{"formula": "alunite (KAl3S2O14H6)", "xc": "r2SCAN0", "volume [Å³/atom]": 9.2, "experiment": "volume 9.42 Å³/atom (diffraction)"}